Computed values

## DySI (space group Pmmn), sheet, 1 layer
rVV10 results
remark: not the ground state; doubtful: the cells may be in different spin or electronic states, so their differences needn't come from the stated change
maximum local spin moment: 4.810 Bohr magnetons

## BaPdGe2 (space group R-3m), (11-20) surface, 8.6 Å film
WC results
E_vac − EF: 3.26 eV

## In₆AlGaPtO₈ (space group F4̄3m)
SevenNet-l3i5 (machine-learned potential) results
K0: 120 GPa

## Mg₂Zn₅S₆Se (space group R3m), copper dopant on a zinc site (Cu_Zn) (site 5 of 5), 1 of 15 replaced
r2SCAN+D3(BJ) results
remark: doubtful: it includes the strain energy of another functional's geometry
substitutional energy: 2.10 eV

## CdIn4P4Se (space group R3m)
r²SCAN results
ΔEf: -0.43 eV atom⁻¹

## CuAlSe₂ (space group C2)
PET-MAD-S 1.6+D3(BJ) (machine-learned potential) results
V/N: 21.2 Å³/atom
measured: CuAlSe2 (I-42d): volume = 21.54 Å³/atom (diffraction)

## SrNiH6 (space group R-3m), (11-20) surface, 11.6 Å film
PBEsol results
surface energy: 0.65 J m⁻²

## SrCuTeO₆ (space group P312), neutral lithium interstitial (Liᵢ), supercell of 27 atoms
r²SCAN results
DOS near EF (about ±0.4 eV): 0.198 states/eV per atom
spin polarisation near the Fermi level: 96.66 %
cell spin magnetic moment: 4 Bohr magnetons
maximum local spin moment: 0.691 Bohr magnetons

## CsRbAuP (space group Ama2), (010) surface, 11.4 Å film
r²SCAN results
mean NN distance: 2.856 Å
film thickness t from the outermost nuclear positions: 12.38 Å
minimum distance between any two atoms: 2.346 Å

## LaBiO₂Te (space group I4mm), neutral lanthanum vacancy (V_La), supercell of 25 atoms
HSE06 results
remark: doubtful: the cell, or its vacuum, may be too small for this result
average outward movement of the atoms coordinating the defect site: 0.075 Å
maximum atomic displacement in the host lattice: 0.609 Å

## stannite-type Cu₂HgGeS₄
r2SCANh results
calculated widest band gap in the vicinity of the Fermi level: 0.992 eV
calculated gap between the highest occupied and lowest unoccupied levels: 0.992 eV
measured: Cu2HgGeS4 (high-temperature orthorhombic, Pmn21): band gap = 1.6 eV

## Ba2Pt3PdGa4 (space group C222), Sn substituting for Ga (site 3 of 3), 1 in 12
r²SCAN results
DOS near EF (about ±0.4 eV): 0.512 states/eV per atom

## HfPdZn4 (space group P4/mmm), neutral Pd-on-Zn antisite (13-fold site), 24-atom cell
BEEF-vdW results
DOS near EF (about ±0.4 eV): 0.478 states/eV per atom

## Ti₈Ta (space group I4/mmm), (100) surface plane, film thickness 8.7 Å
EAM (force field) results
surface energy: 1.48 J m⁻²

## CdI2-type VTe₂, tantalum dopant on a vanadium site (Ta_V), 1 of 9 replaced
r2SCAN+D3(BJ) results
DOS near EF (about ±0.4 eV): 0.617 states/eV per atom
spin polarisation near the Fermi level: 62.79 %
maximum local spin moment: 1.732 Bohr magnetons

## NbMo₂Se₄Te₂, neutral tellurium-on-selenium antisite (Te_Se) (next to 2 Mo and 1 Nb) in a sheet, pure-element reservoirs, 27-atom supercell
PET-OMAD-S (machine-learned potential) results
ΔEf: 0.71 eV